spinel LiTi2O4 (Fd-3m): theory against experiment

Lattice constant a: calculated: LDA 8.261 Å; r2SCAN 8.383 Å; revPBE+D3 8.342 Å; rev-vdW-DF2 8.392 Å; SCAN 8.368 Å; PBEsol 8.358 Å; r²SCAN+rVV10 8.365 Å; MS2 8.37 Å; vdW-DF3-opt2 8.378 Å; vdW-DF-cx 8.375 Å; PBE 8.44 Å; HSEsol 8.351 Å; r²SCAN+D3 8.351 Å; RPBE 8.523 Å | measured: 8.403 Å (normal spinel, powder x-ray diffraction); 8.405 Å (spinel, powder X-ray diffraction)
Debye temperature: calculated: PBEsol 648 K; vdW-DF3-opt2 648 K; BLYP 648 K; rev-vdW-DF2 646 K; r²SCAN+D4 671 K; vdW-DF-cx 642 K; LDA 659 K; r²SCAN+rVV10 668 K; revPBE+D3 631 K; PBE 645 K; PBE+D3 641 K; r2SCAN 669 K; optB88-vdW 647 K; RPBE 639 K | measured: 700 K (normal spinel, ceramic, 0 K, calorimetric, heat-pulse calorimetry)
Volume: calculated: MACE-MPA-0 (machine-learned potential) 10.75 Å³/atom; r2SCAN 10.54 Å³/atom; PBE 10.75 Å³/atom; vdW-DF-cx 10.49 Å³/atom; AM05 10.44 Å³/atom; r²SCANh 10.49 Å³/atom; PET-MAD-S 1.6 (machine-learned potential) 10.46 Å³/atom; r²SCAN+rVV10 10.45 Å³/atom; HSEsol 10.4 Å³/atom; LDA 10.07 Å³/atom; PBEsol 10.43 Å³/atom; B3LYP 10.91 Å³/atom; optB86b-vdW 10.53 Å³/atom; BLYP 11.05 Å³/atom | measured: 10.55 Å³/atom (diffraction)